Computed values

Task: estimate the PET-OMAD-S (machine-learned potential) result for Cu$_{4}$As in #87 (+2.4% uniaxial strain along [110]).
Answer: lowest zone-center optical phonon frequency (negative if imaginary) 107.2 cm-1

Q: What does HISS give for BeCdSn$_{2}$SbAs$_{3}$ in #8 (-3.6% biaxial strain in the (001) plane)?
A: The theoretical bandgap is 0.42 eV.

Q: What does MACE-MPA-0 (machine-learned potential) give for WRu$_{2}$Ni in #123?
A: The elastic tensor component C$_{44}$ is 172.2 GPa, the Poisson's ratio (Hill) is 0.301, the longitudinal wave velocity of the polycrystalline aggregate is 6.117 km s⁻¹, the polycrystalline shear wave velocity is 3.261 km s⁻¹ and the Θ$_{D}$ (elastic) is 455.2 K.

Q: What does DFT-r2SCAN give for BaCa$_{2}$O$_{3}$ in #71?
A: The formation energy from the elements is -2.96 eV per atom.

Task: estimate the DFT-PBEsol result for CaMgTl$_{2}$Cl$_{6}$ in #148.
Answer: lattice constant a 7.276 angstrom, c 17.21 angstrom, mass density 4.330 g/cm^3, mean nearest-neighbor separation 2.646 angstrom and average distance between Cl and its 2 nearest neighbours 2.589 angstrom

Q: What does optB88-vdW give for ordered InCl$_{0.4}$Br$_{0.6}$ in #12 (remark: doubtful)?
A: The reciprocal of the direction-averaged inverse hole effective mass is 0.320 m₀.

Q: What does SG4 give for In$_{4}$NP$_{3}$ in #115?
A: The volume per atom is 22.4 Å³/atom.

Task: estimate the DFT-HSE06 result for BaTiMnAs$_{2}$O in #47 (remark: doubtful).
Answer: lowest zone-center optical phonon frequency (negative if imaginary) 67.22 cm-1

Q: What does PET-MAD-S 1.6 (machine-learned potential) give for Al2SeS in Pmn21?
A: The shear modulus (VRH average) is 18.35 GPa, the polycrystalline Young's modulus (Hill) is 47.09 GPa, the Poisson's ratio (Hill) is 0.283, the longitudinal wave velocity of the polycrystalline aggregate is 4.657 km s⁻¹, the polycrystalline shear wave velocity is 2.561 km s⁻¹ and the Θ$_{D}$ (elastic) is 292.7 K.

Task: estimate the HISS+SOC result for ordered Ta$_{2}$Mo$_{0.5}$W$_{2.5}$ in #123.
Answer: electronic density of states near the Fermi level (within about 0.2 eV) 0.513 states/eV per atom

Q: What does MS1 give for CsKBe2Br6 in Cm?
A: The formation energy from the elements is -1.50 eV per atom.

Task: estimate the mBEEF result for V$_{3}$GaO$_{8}$ in #8 (-3.6% uniaxial strain along [010], other dimensions held).
Answer: largest single-site spin moment (m$_{max}$) 1.003 μ_B

Q: What does DFT-PBEsol give for M'-YTaO4 in P2/c (+3% shear strain between [010] and [100])?
A: The theoretical bandgap is 4.04 eV.
Experiment gives YTaO4 (P2/c) an optical gap of 5.1 eV (at an unstated temperature, from absorption and luminescence, on a powder).

Q: What does DFT-r2SCAN give for Nb3Rh in Pm-3n (+1% biaxial strain in the (111) plane) (remark: without LO-TO splitting)?
A: The maximum zone-center phonon frequency (no LO-TO splitting) is 299 cm-1.

Task: estimate the SevenNet-0 (machine-learned potential) result for Ag$_{3}$ScIn$_{2}$Te$_{6}$ in #5.
Answer: volume per atom 35.2 Å³/atom

Task: estimate the rVV10 result for Se in #12 (at 2 GPa).
Answer: volume per atom 26.3 Å³/atom
Experiment gives Se (P21/c) at ambient pressure a volume of 29.81 Å³/atom (299 K, diffraction).

Q: What does G0W0+BSE give for ordered Ga$_{0.25}$Al$_{0.75}$N in #115 (+2% biaxial strain in the (100) plane)?
A: The index of refraction n at a wavelength of 589 nm accounting for electron-hole attraction is 2.269.

Q: What does DFT-HSE06 give for PtAg$_{2}$CuAl$_{4}$ in #156?
A: The theoretical bandgap is 0.00 eV.

Q: What does mBEEF give for Cd$_{3}$Zn$_{2}$S$_{3}$Se$_{2}$ in #160?
A: The theoretical bandgap is 1.82 eV.

Q: What does DFT-r2SCAN give for Ta$_{5}$Al in #65?
A: The formation energy from the elements is -0.08 eV per atom.

Q: What does r²SCAN+D3(BJ)-ATM give for Ba$_{3}$Lu$_{4}$O$_{9}$ in #146?
A: The direction-averaged optical dielectric constant is 4.011, the polarization-averaged long-wavelength refractive index is 2.003 and the optical birefringence (extraordinary minus ordinary) is 0.035.

Q: What does DFT-HSE06 give for ZrV$_{2}$C$_{2}$ in #166?
A: The formation energy from the elements is -0.66 eV per atom.

Task: estimate the DFT-PBEsol result for NbTi2MoB4 in Amm2 (on the lattice of NbW2MoB4).
Answer: EPC constant λ 0.222 and mean free path of electrons at 300 K 11.98 nm

Q: What does DFT-PBEsol give for HgGa$_{2}$SnAs$_{4}$ in #121?
A: The shear modulus (VRH average) is 31.31 GPa, the polycrystalline Young's modulus (Hill) is 80.24 GPa, the elastic tensor component C$_{11}$ is 88.91 GPa, the elastic tensor component C$_{12}$ is 47.10 GPa, the elastic tensor component C$_{13}$ is 47.31 GPa and the elastic tensor component C$_{33}$ is 89.34 GPa.